1. CdPbSeTe in P3m1, #156, (11-20) surface plane, 11.6 Å thick layer: DFT (PBEsol) CBM depth below vacuum 3.71 eV
2. CdO$_6$Sn$_5$ in Pm, #6, nitrogen atom occupying an oxygen lattice site (NO) (site 3 of 6), 16.7% N substitution: PBE+D3(BJ) near-Fermi-level density of states (DOS, window half-width ≈ 0.4 eV) 0.172 states/eV per atom
3. Si$_8$TaW$_3$ in Pmmm, #47, neutral vacant tungsten site (VW) (site 1 of 2), supercell size: 24 atoms: DFT (LDA) near-Fermi-level density of states (DOS, window half-width ≈ 0.4 eV) 0.290 states/eV per atom
4. LiAlS2 in R3m, (11-20) surface, 5.6 Å film: DFT (PBEsol) valence band maximum below the vacuum level 6.17 eV
5. AlGa$_2$O$_{12}$Tl$_3$Zn$_3$ in Cm, #8: DFT (PBE) mean Ga–neighbor distance (5 nearest neighbors) 1.984 Å, mean Al–neighbor distance (5 nearest neighbors) 1.903 Å
6. BiSb$_3$Se$_2$Te$_4$, ultrathin sheet: DFT (PBE) (remark: doubtful) CBM depth below vacuum 4.28 eV
7. Bi$_2$MnS$_4$ in R-3m, #166, ultrathin sheet, number of layers: 1: DFT (LDA) net magnetization 0.71 μB/atom
8. InBAsBi in R3m, (11-20) surface, 6.2 Å film: DFT (r2SCAN) (remark: doubtful: it includes the strain energy of another functional's geometry) specific surface energy 0.53 J/m^2
9. AuCuSn$_2$ in P-3m1, #164: DFT (PBE) unit-cell edge length a 4.315 Å, cell parameter along the c axis 5.325 Å, D$_{calc}$ 9.627 g/cm3, mean distance to the closest neighbouring atom 2.719 Å, shortest nearest-neighbor distance 2.663 Å [experiment: a = 4.26, c = 5.269 Å (single crystal, X-ray diffraction)]
10. MoSe$_4$Te$_4$W$_3$ in Pm, #6, tantalum atom occupying a tungsten lattice site (TaW) (next to 4 Se, 2 Te and 2 W), 1 out of 6: DFT (LDA) (remark: doubtful: it includes the strain energy of another functional's geometry) ΔE$_{sub}$ -0.74 eV
11. BiSbSe$_2$Te, ultrathin sheet: DFT (LDA) CBM depth below vacuum 4.92 eV
12. Al$_3$InN$_4$ in P-43m, #215: DFT (PBEsol) unit-cell edge length a 4.529 Å
13. ε-FeSi-type nickel monosilicide, (001) surface plane, 11.2 Å thick layer: DFT (r2SCAN) WF 4.78 eV [experiment: NiSi (Pnma): work function 4.82 eV]
14. PtFeCo3Ni3 in C2/m: PET-OMat-S (machine-learned potential) V/N 11.7 A^3/atom
15. AlGaP$_2$ in R3m, #160, neutral vacant phosphorus site (VP) (next to 3 Ga and 1 P), supercell size: 28 atoms: DFT (PBEsol) (remark: doubtful) total spin magnetic moment of the cell 0.332 Bohr magnetons, highest spin moment of any atom 0.018 Bohr magnetons
16. TaW$_2$ in Fmmm, #69, (100) surface plane, 8.0 Å thick layer: DFT (PBEsol) (remark: doubtful: the cells may differ in a second way, such as a distortion that only some of them made, so their differences needn't come from the stated change) specific surface energy 3.98 J/m^2
17. AlGaN$_2$ in P3m1, #156, neutral vacant nitrogen site (VN) (next to 3 Al and 1 Ga), supercell size: 32 atoms, reference: pure elements: PET-OMat-S+D3(BJ) (machine-learned potential) defect formation energy 4.42 eV
18. LuNbO4 in I41/amd: DFT (r2SCAN) (remark: doubtful) mean Nb–neighbor distance (4 nearest neighbors) 1.842 Å
19. Br$_2$Cl$_4$Li$_5$Na in C2/m, #12: DFT (PBEsol) conduction-band effective mass 0.41 mₑ
20. B$_2$K$_3$Nb$_3$O$_{12}$ in P31m, #157, barium atom occupying a potassium lattice site (BaK), 1 out of 6: DFT (r2SCAN) computed occupied-unoccupied gap 0.000 eV
21. SSeYb$_2$ in P4/mmm, #123: PET-OMat-S (machine-learned potential) V/N 21.2 A^3/atom
22. Ga₄Te₂SeS, sheet: DFT (r2SCAN) (remark: doubtful) CBM depth below vacuum 3.93 eV
23. CdSe$_3$Zn$_2$ in P3m1, #156, neutral vacant cadmium site (VCd), supercell size: 24 atoms: DFT (PBE) average outward displacement of the defect's nearest neighbors -0.207 Å, largest displacement of a host atom 0.245 Å
24. C49 titanium disilicide in Cmcm, #63, gallium atom occupying a silicon lattice site (GaSi) (12-fold site), 25% Ga substitution: DFT (PBEsol) unit-cell edge length a 3.549 Å, lattice constant b 13.42 Å, cell parameter along the c axis 3.615 Å, mean distance between the dopant and its 12 nearest neighbours 2.767 Å, ΔV/V (per-atom volumes) 3.104 %
25. MoSeTe in R3m, #160, ultrathin sheet, 5-layer stack: SevenNet-0+D3(BJ) (machine-learned potential) cleaving energy 0.58 J/m^2
26. rock-salt hafnium nitride in Fm-3m, #225: WC B$_0$ 287 GPa [experiment: bulk modulus 260 GPa]
27. In2GaAlSb4 in P3m1: DFT (PBEsol) (remark: without LO-TO splitting) maximum zone-center phonon frequency (no LO-TO splitting) 309 1/cm
28. niobium disulfide in P6$_3$/mmc, #194: PBE+D3(BJ) near-Fermi-level density of states (DOS, window half-width ≈ 0.2 eV) 0.854 states/eV per atom
29. O$_6$TiY$_3$ in P-62m, #189, phosphorus atom occupying an oxygen lattice site (PO) (next to 2 Ti), 16.7% P substitution: DFT (r2SCAN) near-Fermi-level density of states (DOS, window half-width ≈ 0.4 eV) 0.001 states/eV per atom, total spin magnetic moment of the cell 0.001 Bohr magnetons, highest spin moment of any atom 0.000 Bohr magnetons
30. CdHfO3 in R32, neutral O vacancy (2-fold site), 30-atom cell, from the pure elements: DFT (PBE) defect formation energy 5.10 eV
31. Hf$_2$S$_3$Se, ultrathin sheet: DFT (PBEsol) valence band maximum below the vacuum level 5.93 eV
32. AgLi in P3m1, #156, neutral vacant lithium site (VLi) (site 1 of 2), supercell size: 36 atoms: BLYP near-Fermi-level density of states (DOS, window half-width ≈ 0.4 eV) 0.318 states/eV per atom